Simulation summary

Ag4As2Sr (space group R-3m, #166) (compare: mixture) was studied in RPBE against the same mixture, where its energy in RPBE above the mixture of its competing phases equals 21 meV per atom.
Within r²SCAN, BaPdSb (space group Pnma, #62) is found to have a density of 7.45 g/cm³, an energy above competing phases of 99 meV/atom, a cohesive energy of 3.83 eV/atom and a states at Fermi level of 0.79 per eV per atom.
Within r²SCAN, LiCeRh2P2 (space group P-3m1) is found to have a volume of 16 Å³ per atom.
Within r2SCAN+rVV10, Ge2I5Tl (space group I4/mcm, #140) (remark: or more) is found to have an electron mass in the heaviest direction of 50 mₑ.
ordered GaSe0.75S0.25 (space group P3m1, #156) was studied in r2SCAN+D4, where its density equals 4.75 g/cm³ and its energy above competing phases equals 14 meV/atom.
Within r2SCAN+rVV10, F2K2O2Ti (space group P21/m, #11) is found to have a net moment of 0.0 μB per atom.
Within PBEsol, harmonic, LiAgTe (space group F-43m) (element: Ag) is found to have a frequency of the lowest optical phonon at the zone's centre by PBEsol (negative if imaginary) of 103 cm⁻¹, a highest phonon at Γ without the LO shift by PBEsol of 244 cm⁻¹, a lowest phonon among the waves that double the cell (negative if imaginary) by PBEsol of 24 cm⁻¹, a most imaginary phonon (negative, or 0 if there is none) by PBEsol of 0 cm⁻¹, a top of the phonon spectrum by PBEsol of 281 cm⁻¹ and a mean phonon frequency by PBEsol of 139 cm⁻¹.
Within DD-r2SCANH with spin-orbit coupling, Br7K5 (space group C2/m, #12) is found to have an excess of the least direct gap over the band gap by DD-r2SCANH of 0.07 eV.
Rb2Te2 (space group Pbam, #55) was studied in r2SCAN+rVV10 (remark: without LO-TO splitting), where its top optical phonon equals 165 cm⁻¹.
Within vdW-DF-cx, rock-salt AgBr (space group Fm-3m) is found to have a net moment of 0.0 μB per atom.
Experiment gives NNb (Fm-3m) a plasma energy of 7.17 eV (film, 295 K, Drude-Lorentz fit to published optical spectra). δ′-NNb was studied in r2SCAN, from the optical spectrum, where its plasma energy of the free electrons equals 3.10 eV.
cementite-type CCr3 was studied in r²SCAN, where its largest atomic moment equals 1.24 μB, its magnetisation equals 0.01 T, its size of the spin polarisation at Fermi level equals 15 % and its lead of parallel spins over the best other order equals -9 meV per magnetic atom.
Within time-dependent LDA, Cl4GaLi (space group I-4, #82) is found to have a main peak of electron energy loss by TDDFT of 19.9 eV.
CsCrBr3 (space group C2/c) was studied in r2SCAN+rVV10, where its net moment equals 0.0 μB per atom.
Within r2SCAN+rVV10, KNa2NiSn3 (space group Cmcm) is found to have a highest plasma frequency of 3.93 eV and a ratio of the highest to the middle plasma frequency of 5.9.
BaCo4P10Si2 (space group C2/m, #12) was studied in r²SCAN, where its net moment equals 0.0 μB per atom.
Within r2SCAN+rVV10, CuRb3S2 (space group R-3c, #167) is found to have a field gradient Vzz at Cu of -11.18 10²¹ V/m², an asymmetry η of the gradient at Cu of 0.00, a quadrupole resonance frequency of ⁶³Cu of 29.74 MHz and a quadrupole coupling of ⁶³Cu of 59.48 MHz.
Within r²SCAN, ScAuSi (space group P-6m2) is found to have an energy of formation of -0.8 eV per atom.
Within HSE06, ZrGeO4 (space group I41/a) is found to have a theoretical least direct gap of 5.93 eV.
CsH3Mg (space group Pm-3m, #221) was studied in r²SCAN, where its density equals 3.49 g/cm³, its energy above competing phases equals 56 meV/atom and its cohesive energy equals 2.16 eV/atom.
GaTiV (space group Cmcm, #63) was studied in PBE, where its density equals 6.08 g/cm³, its energy above competing phases equals 42 meV/atom, its cohesive energy equals 4.70 eV/atom and its states at Fermi level equals 0.91 per eV per atom.
Within r²SCAN, Ge2Pd2Sr (space group I4/mmm, #139) is found to have an energy above competing phases of -30 meV/atom and a states at Fermi level of 0.53 per eV per atom.
Within r²SCAN, Hg3Zr (space group Pm-3m, #221) is found to have a net moment of 0.0 μB per atom.
Within r2SCAN+rVV10, NbO5V (space group Cmcm, #63) is found to have a volume of 12 Å³ per atom.